Q: What does PBE0@PBE give for cubic zinc telluride (F-43m)?
A: The calculated band gap is 2.7 eV.
In the lab, it shows a band gap of 2.26 eV (298 K).

Q: What does DFT-LDA give for rhombohedral intermetallic W4Re (R-3m)?
A: The calculated band gap is 0.0 eV.

Q: What does HSE06@PBE give for trigonal Cd2SSe (11-20) (P3m1) (8.4 Å film)?
A: The calculated band gap is 2.5 eV.

Task: estimate the WC result for cubic intermetallic Nb6AlIn (Pm-3).
Answer: calculated band gap 0.0 eV

Q: What does HSE give for rutile germanium dioxide (001) (7.2 Å film)?
A: The calculated band gap is 2.3 eV.
When bulk GeO2 (rutile, P42/mnm) is measured, the band gap is 4.68 eV.

Q: What does HSE06@PBE give for the (001) surface of orthorhombic Na4ZnCdS4 (sodium zinc cadmium sulfide) (I222) (10.9 Å film)?
A: The calculated band gap is 3.1 eV.

Task: estimate the HSE result for a two-dimensional structure of Al3GaSe4 (aluminum gallium selenide).
Answer: calculated band gap 2.8 eV

Task: estimate the HSE06@PBE result for tetragonal Li3PS2Se2 (P-421m).
Answer: calculated band gap 3.0 eV

Q: What does PBE+D3(BJ) give for a sheet of Sb4S3Se3 (P2/m) (2 layers)?
A: The calculated band gap is 0.3 eV.
Experiment gives Sb4S3Se3 (alloy, Pnma) a band gap of 1.33 eV (nanostructure, optical absorption).

Q: What does PBE0 give for monoclinic Al3GaPSbAs2 (Pm)?
A: The calculated band gap is 2.0 eV.

Q: What does RPBE give for hexagonal intermetallic AgRu (11-20) (P-6m2) (5.4 Å film)?
A: The calculated band gap is 0.0 eV.

Q: What does r²SCAN give for a (100) film of SiO2 (about 8 Å thick)?
A: The calculated band gap is 5.4 eV.

Q: What does DFT-LDA give for CdCl2 (P-4m2)?
A: The calculated band gap is 2.6 eV.
In experiments on CdCl2 (phase not stated), the band gap is 6.7 eV (35 K, approximate, onset of interband transition above exciton peak, reflectance).

Task: estimate the GGA-PBEsol result for the (11-20) surface of rhombohedral CdZn4S5 (cadmium zinc sulfide) (R3m) (5.8 Å film).
Answer: calculated band gap 2.4 eV
In experiments on CdZn4S5 (alloy, F-43m), the band gap is 3.25 eV (film, 190 nm, optical absorption).

Task: estimate the PBE0@PBE result for LiGeSiN3 (Cm).
Answer: calculated band gap 5.7 eV

Task: estimate the DFT-LDA result for alpha-germanium telluride (R3m) (remark: doubtful).
Answer: calculated band gap 0.5 eV
Experimentally, it has an optical gap of 0.5 eV.

Q: What does GGA-PBEsol give for Co6NiPtSi8 (R3)?
A: The calculated band gap is 0.0 eV.

Q: What does DFT-LDA give for rhombohedral GaInNAs (11-20) (R3m) (5.4 Å film)?
A: The calculated band gap is 0.2 eV.

Q: What does GGA-PBEsol give for the (010) surface of orthorhombic Na3Ag2Cl5 (sodium silver chloride) (Immm) (8.3 Å film)?
A: The calculated band gap is 2.0 eV.

Task: estimate the GGA-PBEsol result for monoclinic OsSbSe (010) (P21/c) (9.5 Å film).
Answer: calculated band gap 0.0 eV

Q: What does DFT-LDA give for NiAs-type chromium antimonide (11-20) (P63/mmc) (3.9 Å film)?
A: The calculated band gap is 0.0 eV.
When bulk CrSb (P63/mmc) is measured, the band gap is 0 eV (a metal, no gap).

Q: What does GGA-PBEsol give for a (110) film of PtAl (about 13 Å thick)?
A: The calculated band gap is 0.0 eV.

Task: estimate the DFT-LDA result for rhombohedral ReSSe (R3m).
Answer: calculated band gap 0.0 eV
Measurements on ReSSe (alloy, P-1) find an optical gap of 1.39 eV (exciton peak in optical absorption).

Q: What does HSE06@PBE give for the (11-20) surface of trigonal MgZnTe2 (magnesium zinc telluride) (P3m1) (8.8 Å film)?
A: The calculated band gap is 3.0 eV.